{"formula": "TlNa₂PSe₄", "sg": "I4̄2m, tetragonal", "xc": "PBEsol", "remark": "doubtful", "reciprocal of the direction-averaged inverse hole effective mass [m_0]": 1.030}
{"formula": "PtNi₃Ta₈", "sg": "I4₁22, tetragonal", "xc": "HSE06", "remark": "doubtful: it includes the strain energy of another functional's geometry", "heat of formation [eV atom⁻¹]": -0.31}
{"formula": "double perovskite RuLuBa₂O₆", "case": "starting from the Fm-3m structure", "xc": "HSE06", "volume [Å3/atom]": 14.2, "measured": "volume = 14.15 Å³/atom (diffraction)"}
{"formula": "Ir₃La₄Ge", "sg": "Pmm2, orthorhombic", "xc": "LDA", "electronic DOS in a window of about ±0.2 eV centered on the Fermi energy [states/eV per atom]": 0.622}
{"formula": "rocksalt ScSe", "xc": "PBEsol", "volume [Å3/atom]": 19.7, "measured": "volume = 20.09 Å³/atom (diffraction)"}
{"formula": "InCo₃Fe₂", "sg": "C2/m, monoclinic", "xc": "r2SCAN", "net magnetic moment μ [Bohr magnetons per atom]": 1.77}
{"formula": "Cr2TaNbC4", "sg": "R-3m", "case": "R-3m order with 40% unlike pairs", "xc": "PET-OMat-S (machine-learned potential)", "volume [Å3/atom]": 10.1}
{"formula": "CdMnOS", "sg": "Pmmn", "case": "spins up-down-up-down", "xc": "HSE06", "net magnetic moment μ [Bohr magnetons per atom]": 0.00}
{"formula": "Hf₂Ca₃Te₇", "sg": "I4/mmm, tetragonal", "xc": "SCAN", "electronic DOS in a window of about ±0.4 eV centered on the Fermi energy [states/eV per atom]": 0.195}
{"formula": "Cu₆Co₃TiZr₂", "sg": "Cmmm, orthorhombic", "xc": "EAM (force field)", "remark": "doubtful: it relaxed to a cell whose proportions differ from the given one's by over 8%", "transverse acoustic velocity v_T in polycrystalline form [km s⁻¹]": 1.704, "θ_D from elastic constants [K]": 242.8}
{"formula": "Al₅InAs₃P₃", "sg": "P3m1, trigonal", "xc": "r2SCAN", "transverse acoustic velocity v_T in polycrystalline form [km s⁻¹]": 3.573, "θ_D from elastic constants [K]": 419.1}
{"formula": "Mg2Mn3S2Te3", "sg": "R3m", "xc": "HSE06", "net magnetic moment μ [Bohr magnetons per atom]": 1.50}
{"formula": "CdPd₇", "sg": "Fm3̄m, cubic", "case": "+1.2% biaxial strain parallel to (110)", "xc": "r2SCAN", "volume [Å3/atom]": 15.5}
{"formula": "IrLa₄O₇", "sg": "C2/m, monoclinic", "case": "pressure: 8 GPa", "xc": "r2SCAN", "largest O–ligand distance in the first coordination shell [Å]": 2.480, "relative volume variation [%]": -5.679}
{"formula": "PtCr", "sg": "Pmma, orthorhombic", "xc": "PET-OMat-S (machine-learned potential)", "remark": "not the ground state", "modulus of rigidity (Hill average) [GPa]": 117.3, "polycrystalline Young's modulus (Hill) [GPa]": 299.7, "Poisson's ratio ν_H in the Hill approximation": 0.278, "isotropic aggregate V_P [km s⁻¹]": 5.006, "transverse acoustic velocity v_T in polycrystalline form [km s⁻¹]": 2.777, "θ_D from elastic constants [K]": 386.8}
{"formula": "hexagonal delafossite CuYO₂", "case": "(0001) plane strained biaxially by -4.5%, remaining dimensions unchanged", "xc": "GW (G₀W₀@r2SCAN)", "absorption edge at α = 10 μm⁻¹ [eV]": 3.732, "reflectance (589 nm) [%]": 14.37, "index of refraction n for 589 nm light": 2.221, "extinction coefficient k at 589 nm": 0.000, "index of refraction n for 193 nm light": 1.651, "extinction coefficient k at 193 nm": 0.482}
{"formula": "MoCa₃O₆", "sg": "C2/m, monoclinic", "xc": "HSE06", "heat of formation [eV atom⁻¹]": -2.72}
{"formula": "Al₂LuYO₆", "sg": "P3̄m1, trigonal", "case": "uniaxially strained by +2% along [11̄00]", "xc": "PBEsol", "theoretical E_g [eV]": 3.41}
{"formula": "CdAs₂", "sg": "I4₁22, tetragonal", "case": "+1.6% biaxial strain parallel to (100)", "xc": "HSE06", "theoretical E_g [eV]": 0.77, "measured": "unstrained CdAs2 (tetragonal, I4122): band gap = 1.0 eV"}
{"formula": "Cr₉Hf₂Sc", "sg": "R3̄m, rhombohedral", "xc": "MACE-MPA-0 (machine-learned potential)", "elastic stiffness c44 [GPa]": 64.42, "Poisson's ratio ν_H in the Hill approximation": 0.337, "isotropic aggregate V_P [km s⁻¹]": 5.907, "transverse acoustic velocity v_T in polycrystalline form [km s⁻¹]": 2.928, "θ_D from elastic constants [K]": 401.7}
{"formula": "NiRuTiHf", "sg": "P4mm, tetragonal", "xc": "PET-OMat-S (machine-learned potential)", "remark": "without LO-TO splitting", "ω_max(Γ) [1/cm]": 282}
{"formula": "ordered Sc₃Mg₀.₅Zn₀.₅O", "sg": "Fm3̄m, cubic", "case": "-0.8% biaxial strain parallel to (110)", "xc": "PBEsol", "electronic DOS in a window of about ±0.2 eV centered on the Fermi energy [states/eV per atom]": 0.469, "strain energy [meV per atom]": 1.521, "average in-plane stress (tensile positive) [GPa]": -1.855}
{"formula": "AgBC₄N₄", "sg": "P4̄3m, cubic", "xc": "HSE06", "electron band mass [m_0]": 2.37}
{"formula": "InAuAg₂", "sg": "P4/mmm, tetragonal", "case": "in the unit cell of Ni₂AuIn", "xc": "r2SCAN", "nearest-neighbor distance averaged over all atoms [Å]": 2.689, "average Ag-site bond length (12 nearest neighbors) [Å]": 2.738}
{"formula": "Cu₂LaSrGe₁₂", "sg": "I4/mmm, tetragonal", "xc": "r2SCAN", "volume [Å3/atom]": 20.6}
{"formula": "PtPdSe₂O₆", "sg": "P1̄, triclinic", "case": "uniaxially strained by -1% along [001]", "xc": "rev-vdW-DF2", "reciprocal of the direction-averaged inverse hole effective mass [m_0]": 2.180, "strain energy [meV per atom]": 0.131, "σ (uniaxial, tension positive) [GPa]": -0.248}
{"formula": "Cr₂FeSrO₈", "sg": "P3̄m1, trigonal", "xc": "optB88-vdW+U", "net magnetic moment μ [Bohr magnetons per atom]": 0.33}
{"formula": "FeBa₂F₆", "sg": "I4/mmm, tetragonal", "case": "FM state", "xc": "PBEsol", "electronic DOS in a window of about ±0.4 eV centered on the Fermi energy [states/eV per atom]": 0.369, "DOS spin polarization near E_F [%]": -100, "largest atomic spin magnetic moment [μ_B]": 3.527, "measured": "FeBa2F6 (I4/mmm): ordered moment = 3.46 μB (for Fe, 4.2 K)"}
{"formula": "C₅H₅FBrN", "sg": "P2₁/m, monoclinic", "xc": "r2SCAN+D3(BJ)", "heat of formation [eV atom⁻¹]": -0.32}
{"formula": "C₆H₄BrNO", "sg": "P2₁/c, monoclinic", "case": "pressure: 6 GPa", "xc": "HSE06+D3", "largest N–ligand distance in the first coordination shell [Å]": 1.334, "relative volume variation [%]": -23.63}
{"formula": "LuNaTe₂", "sg": "P3m1, trigonal", "case": "P3m1 site ordering, fraction of unlike pairs = 25%", "xc": "PET-OMAD-S (machine-learned potential)", "volume [Å3/atom]": 29.1}
{"formula": "Cu₃CrLa₂P₄", "sg": "P4̄m2, tetragonal", "xc": "r2SCAN", "remark": "doubtful", "electronic DOS in a window of about ±0.2 eV centered on the Fermi energy [states/eV per atom]": 0.229}